DFT results

Calculations on CuPS3 (P42/mnm) (at 8 GPa) with DFT (PBEsol) yield a frequency of the lowest Γ-point optical mode (negative values denote imaginary frequencies) of 35.79 cm⁻¹.
With r2SCAN meta-GGA, we obtain for ZrGeSb (P4/nmm) (remark: without LO-TO splitting) a maximum zone-center phonon frequency (no LO-TO splitting) of 215 cm⁻¹.
With MACE-MPA-0 (machine-learned potential), we obtain for MgZrIrCo (F-43m) (remark: without LO-TO splitting) a maximum zone-center phonon frequency (no LO-TO splitting) of 303 cm⁻¹.
Calculations on Sr2SnI6 (C2/m) with rVV10 yield a frequency of the lowest Γ-point optical mode (negative values denote imaginary frequencies) of 18.31 cm⁻¹.
Calculations on AcKSe2 (R-3m) (ε_biax = -3% in the (0001) plane) with RS-DDH yield a theoretical E_gap of 3.6 eV.
Calculations on YPt6Sb (P4/mmm) with WC yield a density of states within about 0.2 eV of the Fermi energy of 0.436 states/eV per atom.
As measured, unstrained CdTe (F-43m) has a highest zone-centre phonon of 141 cm⁻¹ (Raman scattering). Calculations on wurtzite CdTe (P63mc) (+3% biaxial strain in the (11-20) plane, other dimensions held) with HSE06 hybrid DFT (remark: without LO-TO splitting) yield a maximum zone-center phonon frequency (no LO-TO splitting) of 125 cm⁻¹.
With r2SCAN meta-GGA, we obtain for titanium orthosilicate (Pnc2) a theoretical lowest direct bandgap of 3.134 eV.